calcium metaborate-I | hybrid DFT (HSE06) | calculated minimum direct energy gap: 7.30 eV
LiAlSnS4 (Imma) | hybrid DFT (HSE06) | calculated minimum direct energy gap: 1.87 eV
manganese vanadium oxide (MnV2O5) (No. 63) | hybrid DFT (HSE06) | calculated minimum direct energy gap: 3.60 eV | crystal density: 3.73 g/cm3 | energy relative to competing phases: -26 meV per atom
barium bismuth oxide (BaBi2O4) (No. 12) | HSEsol | calculated minimum direct energy gap: 3.94 eV | crystal density: 7.00 g/cm3 | energy relative to competing phases: -30 meV per atom
PbSn3O8 (P3221) | hybrid DFT (HSE06) | calculated minimum direct energy gap: 3.03 eV | crystal density: 5.20 g/cm3 | energy relative to competing phases: 342 meV per atom
HgGa4P4Se (No. 160) | hybrid DFT (HSE06) | calculated minimum direct energy gap: 1.70 eV
strontium rhodium oxide (Sr2RhO3) (No. 71) | hybrid DFT (HSE06) | calculated minimum direct energy gap: 1.37 eV
Ba4In2Te2Se5 (No. 127) | hybrid DFT (HSE06) | calculated minimum direct energy gap: 2.71 eV
La3Al5O12 garnet | hybrid DFT (HSE06) | calculated minimum direct energy gap: 5.24 eV | crystal density: 5.21 g/cm3 | energy relative to competing phases: 55 meV per atom
Ho2O2(SO4) (holmium oxysulfate) (No. 15) | hybrid DFT (HSE06) (remark: 4f levels left out) | calculated minimum direct energy gap: 7.24 eV
potassium sodium selenide (KNaSe) (No. 62) | hybrid DFT (HSE06) | calculated minimum direct energy gap: 3.11 eV | calculated fundamental gap including spin–orbit effects: 3.01 eV
TaI2Br2 (No. 71) | HSE06+D3 | calculated minimum direct energy gap: 1.80 eV | crystal density: 6.39 g/cm3 | energy relative to competing phases: -27 meV per atom
Ca2Mg2As2O (No. 12) | hybrid DFT (HSE06) | calculated minimum direct energy gap: 1.99 eV
CaHfGeO5 (No. 2), without spin polarization | DFT (r2SCAN) | calculated minimum direct energy gap: 4.55 eV
nickel hafnium fluoride (NiHfF6) (No. 225) | hybrid DFT (HSE06) | calculated minimum direct energy gap: 6.66 eV | calculated fundamental gap including spin–orbit effects: 6.60 eV | crystal density: 4.54 g/cm3 | energy relative to competing phases: -28 meV per atom
CdGe2I6 (No. 162) | hybrid DFT (HSE06) | calculated minimum direct energy gap: 2.97 eV
MgBeSi2As4 (No. 82) | r2SCANh | calculated minimum direct energy gap: 1.91 eV | calculated fundamental gap including spin–orbit effects: 1.82 eV | crystal density: 3.84 g/cm3 | energy relative to competing phases: 48 meV per atom
sodium iridium oxide (Na4IrO4) (No. 87) | hybrid DFT (HSE06) | calculated minimum direct energy gap: 2.42 eV
potassium vanadium oxide (K3V3O8) (No. 164) | hybrid DFT (HSE06) | calculated minimum direct energy gap: 2.78 eV
Ge3As2P (C2/m) | hybrid DFT (HSE06) | calculated minimum direct energy gap: 1.11 eV
orthorhombic distrontium germanide | hybrid DFT (HSE06) | calculated minimum direct energy gap: 0.80 eV | crystal density: 4.04 g/cm3 | energy relative to competing phases: -52 meV per atom
enargite-type copper(I) tetrathiophosphate | hybrid DFT (HSE06) | calculated minimum direct energy gap: 2.37 eV
Mg4Se3S (No. 160) | hybrid DFT (HSE06) | calculated minimum direct energy gap: 3.69 eV
ZnAl2GeN4 (I-42m) | hybrid DFT (HSE06) | calculated minimum direct energy gap: 4.25 eV
Bi2Ge3O9 (P63/m) | HSEsol | calculated minimum direct energy gap: 4.56 eV | calculated fundamental gap including spin–orbit effects: 4.41 eV | crystal density: 6.29 g/cm3 | energy relative to competing phases: 29 meV per atom
Bi2S6O21 (No. 2) | r2SCANh | calculated minimum direct energy gap: 5.88 eV | calculated fundamental gap including spin–orbit effects: 4.67 eV | crystal density: 4.03 g/cm3 | energy relative to competing phases: -41 meV per atom
Ruddlesden-Popper Ca3Ti2O7 | HSE06+D3 | calculated minimum direct energy gap: 4.16 eV | crystal density: 3.94 g/cm3 | energy relative to competing phases: 13 meV per atom; vs measured: band gap 3.94 eV (single crystal, 300 K, optical absorption), density 3.75 g/cm³ (annealed at 1200 C)
calcium lead selenide (Ca3PbSe4) (No. 166) | DFT (r2SCAN) | calculated minimum direct energy gap: 2.32 eV
thallium bromide (TlBr2) (No. 52) | HSE06+D3 | calculated minimum direct energy gap: 2.81 eV | crystal density: 5.54 g/cm3 | energy relative to competing phases: -11 meV per atom
Ba2TeCl2 (No. 164) | hybrid DFT (HSE06) | calculated minimum direct energy gap: 4.02 eV
La(CN2)F (No. 63) | hybrid DFT (HSE06) | calculated minimum direct energy gap: 3.97 eV | calculated fundamental gap including spin–orbit effects: 3.97 eV | crystal density: 4.96 g/cm3 | energy relative to competing phases: -5 meV per atom
AgMgInSe3 (Cm) | hybrid DFT (HSE06) | calculated minimum direct energy gap: 1.25 eV